First-principles data

TiS (titanium monosulfide) (P-6m2, #187) by vdW-DF2 → cell volume per atom 16 Å^3/atom; vs experiment: TiS (R-3m): volume 14.86 Å³/atom (diffraction)